| formula | space group | case | theory | remark | E_vac − E_VBM [eV] | lab value |
|---|---|---|---|---|---|---|
| AlSe | C2/m | sheet, 2 layers | HSE06@PBE | - | 5.39 | - |
| SnGeS4 | - | sheet | PBE+D3(BJ) | - | 6.75 | - |
| InGaSeTe | - | sheet | HSE06 hybrid DFT | doubtful | 5.29 | - |
| SnSiS2Se2 | No. 6 | sheet, 1-layer slab | PBE+D3(BJ) | doubtful | 5.63 | - |
| zincblende AlP (110) | - | 15.6 Å thin film | revPBE+D3(BJ) | - | 5.65 | - |
| CdHgZnTe3 | - | (010) film, about 9 Å thick ({100} on the underlying tetragonal axes), with Se for the outermost Te | RPBE | - | 5.29 | - |
| BaTe | - | (110) film, about 10 Å thick, with Sr for the outermost Ba | DFT-LDA | - | 4.54 | - |
| BiSbS3 | No. 8 | sheet, 2 monolayers | PBE+D3(BJ) | - | 5.90 | - |
| YNbO4 (001) | No. 13 | 5.3 Å thin film | DFT-LDA | - | 7.41 | - |
| SiSn (11-20) | No. 166 | H-capped slab of thickness 6.4 Å | GGA-PBE | - | 4.82 | - |
| GaAs (110) | - | 4.1 Å thin film | GGA-PBE | - | 5.25 | ionisation energy = 5.49 eV ((110) face, photothreshold) |
| SnSi2Ge3 (100) | No. 119 | H-capped slab of thickness 6.1 Å | HSE06@PBE | - | 4.78 | - |
| Al3PAs2 | P3m1 | (11-20) surface, 4.0 Å film | optB88-vdW | - | 6.06 | - |
| PtO2 | No. 186 | sheet, 3 monolayers | PBE+D3(BJ) | doubtful | 6.91 | - |
| Sb2Se3 | No. 62 | sheet, 1-layer slab | DFT-LDA | - | 5.31 | Sb2Se3 (orthorhombic, Pbnm setting, Pnma): ionisation energy = 5.13 eV ((100) face, XPS valence band edge and secondary electron cut-off) |
| In2SeS | - | Sb substituting for Se in a sheet, 1 in 8 | HSE06 hybrid DFT | doubtful | 6.22 | - |
| Ge2PBr | No. 31 | sheet, 2 monolayers | rev-vdW-DF2 | - | 5.68 | - |
| Ga2BAs3 (11-20) | No. 156 | 5.8 Å thin film | PBE+D3(BJ) | - | 5.00 | - |
| Ga3Al2Sb5 | - | (11-20) film, t_film ≈ 9 Å, surface ∥ parent {110}_cubic, outermost Sb → Bi | PW91 | - | 4.11 | - |
| WSeTe | No. 164 | sheet, 2 monolayers | DFT-LDA | - | 4.40 | - |
| HfZrSn2S8 | Pm | sheet, 1 layer | DFT-LDA | - | 6.78 | - |
| InGaS2 | No. 160 | sheet, 1-layer slab | DFT-LDA | doubtful | 6.58 | - |
| ScTaO4 (100) | No. 119 | 3.9 Å thin film | GGA-PBE | - | 7.30 | - |
| delta-GaSe | No. 186 | sheet, 1-layer slab | DFT-LDA | - | 5.84 | GaSe (phase not stated): ionisation energy = 5.4 eV |